First-principles data

* (10-13) GaHfPd2 surface (P63/mmc): DFT-PBEsol vacuum work function 4.24 eV
* Al17LiTe32Zn6 (P2): DFT-HSE06 calculated energy gap including spin-orbit interaction 2.03 eV, theoretical density 4.70 g/cm^3, ΔE vs. competing phases 4 meV atom⁻¹
* B2GaVW (Pmmn): DFT-r2SCAN net spin moment 0.00 Bohr magnetons per atom
* CsGaSe2-mC64 (C2/c): DFT-r2SCAN shear elastic modulus 13 GPa, elastic modulus (E) 33 GPa
* BeCaS6Si2 (P1): r²SCAN+rVV10 atomic volume 20.4 Å³/atom
* C2PtTa2 (I4/mmm): DFT-PBEsol theoretical density 16.01 g/cm^3, ΔE vs. competing phases 91 meV atom⁻¹, density of states at the Fermi energy 0.33 per eV per atom
* BaBeCa7Mn15P16 (Cm): DFT-r2SCAN K_0 64 GPa
* (0001) magnesium hafnate surface (R-3), slab: large: the study of adsorption in HSE06+D4 (starting from r²SCAN's structures) ΔE_ads(OH) at the HSE06-D4 level 2.09 eV
* scandium molybdate (R-3c): DFT-HSE06 calculated band gap 5.11 eV
* O8PbSn3 (P2): DFT-r2SCAN net spin moment 0.00 Bohr magnetons per atom
* B2N8Zn9 (P213): DFT-r2SCAN net spin moment 0.00 Bohr magnetons per atom
* Pb2Ti3O8 (C2/m), (100) surface: the study of adsorption in HSE06+D4 (starting from r²SCAN+rVV10's structures) ΔE_ads(CO) at the HSE06-D4 level -0.26 eV
* Pt5CuAs (P4/mmm): r²SCAN+rVV10 shear elastic modulus 70 GPa, elastic modulus (E) 190 GPa
* SeSi2Te3 (I-4): DFT-r2SCAN K_0 3 GPa
* SrCa12Bi4Se2Br10 (I4/mmm): DFT-r2SCAN theoretical density 4.14 g/cm^3, ΔE vs. competing phases 41 meV atom⁻¹, crystal binding energy relative to isolated atoms 3.74 eV per atom
* C2N3Sc8 (C2/m): DFT-r2SCAN atomic volume 15.1 Å³/atom
* NaCuTiO3 (C2/m): DFT-r2SCAN theoretical density 3.45 g/cm^3, ΔE vs. competing phases 65 meV atom⁻¹, crystal binding energy relative to isolated atoms 5.28 eV per atom
* Ba6CaNi2O18W3 (P-3m1): DFT-HSE06 calculated band gap 4.44 eV
* (0001) LaO12RbSi2Te2 surface (P312): r²SCAN+rVV10 ionization energy (IE) calculated with a semilocal XC functional 5.20 eV, electron affinity (semilocal DFT) 1.00 eV
* InMg4SbTe4 (Cm): DFT-HSE06 formation energy -0.83 eV per atom
* CCoY (P42/mmc): DFT-r2SCAN shear elastic modulus 67 GPa, elastic modulus (E) 173 GPa
* monoclinic cerium niobate: DFT-r2SCAN (remark: the magnetic order is undecided) max. atomic moment 0.94 Bohr magnetons, J_s 0.14 T, energy advantage of parallel spin alignment over the best alternative arrangement 0.0 meV per magnetic atom
* N2ThZn (R-3m): r²SCAN+rVV10 net spin moment 0.00 Bohr magnetons per atom
* Ba2BiC (Pbam): r²SCAN+rVV10 net spin moment 0.00 Bohr magnetons per atom
* (1 0 1) PdRe3Ta4 surface (P4/mmm): DFT-r2SCAN surface energy γ 3.10 J/m2
* F6NO2P (Cmmm): HSE06+D3 calculated band gap 5.58 eV
* (11-20) As3Ga3TeZn surface (R3m), against: TiO2: r²SCAN+rVV10 ionization energy (IE) calculated with a semilocal XC functional 5.14 eV, electron affinity (semilocal DFT) 4.37 eV
* monocalcium aluminate (P21/m): a hybrid's calculation of manganese's light (HSE06 ΔSCF on r²SCAN+U's structure, scaled to measurement) E_em(Mn²⁺) 1.82 eV
* GeIn2N4Zn (Pc): DFT-HSE06 calculated smallest valence-to-conduction band separation at the same k-point 1.63 eV, calculated energy gap including spin-orbit interaction 1.63 eV
* Be3Al2Si6O18 (P6/mcc): DFT-r2SCAN K_0 186 GPa; vs lab value: bulk modulus 170 GPa (beryl, single crystal, isothermal, single-crystal XRD compression)
* Ba8Sb2Te2S3 (C2/m): r²SCAN+rVV10 max. atomic moment 0.08 Bohr magnetons, J_s 0.02 T, magnitude of the spin polarisation of the Fermi-level density of states 64 %
* Ni4Sb2Y (I4/mcm): DFT-r2SCAN formation energy -0.43 eV per atom